Simulation summary

Q: What does GW (G₀W₀@r2SCAN) give for Zn₄STe₃ [Amm2]?
A: The calculated lowest direct bandgap is 1.589 eV.

Task: estimate the HSE06 hybrid DFT result for Al2B3N5 [R3m] (at 5 GPa).
Answer: calculated lowest direct bandgap 5.157 eV

Task: estimate the HSE06 hybrid DFT result for Sn₂GeSi [P4̄m2] ((001) biaxial strain, ε_∥ = -1.5%, ε_⊥ = 0).
Answer: calculated lowest direct bandgap 0.832 eV

Task: estimate the mBJ result for Mg₃BN₃ (magnesium boron nitride) [P4/mmm] (biaxially strained by +2% in the (001) plane).
Answer: calculated lowest direct bandgap 1.205 eV

Task: estimate the HSE06 hybrid DFT result for fergusonite lanthanum niobate (biaxially strained by +1% in the (010) plane).
Answer: calculated lowest direct bandgap 5.395 eV
Measurements on unstrained LaNbO4 (monoclinic fergusonite, C2/c) find a band gap of 4.35 eV (powder, UV-vis diffuse reflectance).

Task: estimate the M06-2X result for HgHfSe₂ [P3m1].
Answer: calculated lowest direct bandgap 2.814 eV

Q: What does HSE06 hybrid DFT give for Ga₄InCuSe₈ [P4̄2m]?
A: The calculated lowest direct bandgap is 1.441 eV.

Task: estimate the B3LYP result for BaO2 [Cmcm].
Answer: calculated lowest direct bandgap 4.647 eV